Calculated properties

When WMoTeSe3 (P1) is calculated with rVV10 (remark: doubtful: it relaxed to a cell whose proportions differ from the given one's by over 8%), the atomic volume is 22.7 Å3/atom. When Mg4Hg2SeSTe4 (No. 5) is calculated with DFT (r2SCAN), the atomic volume is 31.2 Å3/atom. When MoGeSi (No. 107) is calculated with DFT (PBEsol), the atomic volume is 14.1 Å3/atom. We ran PBE+U on BaY2FeO5 (P4/mbm) and found that its atomic volume is 14.1 Å3/atom. When Hg6SSe2Te3 (No. 156) is calculated with PET-OMat-S (machine-learned potential), the atomic volume is 33.2 Å3/atom. When CaMg3H8 (Immm) (at 3 GPa) is calculated with MACE-MPA-0 (machine-learned potential), the atomic volume is 10.6 Å3/atom. We ran GFN1-xTB (tight binding) on ordered W0.5Mo0.5Se2 (No. 51) (-0.5% isotropic strain within the (001) plane) and found that its atomic volume is 19.2 Å3/atom. When cubic perovskite BaRuO3 (Pm-3m) (at 6 GPa) is calculated with PET-OMat-S (machine-learned potential), the atomic volume is 12.8 Å3/atom. In the lab, BaRuO3 (R-3m) at ambient pressure shows a volume of 13.78 Å³/atom (diffraction). When rutile-type ZrO2 is calculated with DFT (PBEsol), the atomic volume is 12.7 Å3/atom. Measurements on ZrO2 (P21/c) find a volume of 11.70 Å³/atom (diffraction). We ran DFT (r2SCAN) on Ti4CN3 (No. 12) (+1.5% isotropic strain within the (001) plane) and found that its atomic volume is 9.9 Å3/atom. When NbTiCoSi2 (No. 119) is calculated with PET-OMat-S (machine-learned potential), the atomic volume is 14.5 Å3/atom. We ran PBEsol+D3 on Mg5ZnO6 (No. 12) (-2% isotropic strain within the (001) plane) and found that its atomic volume is 9.1 Å3/atom.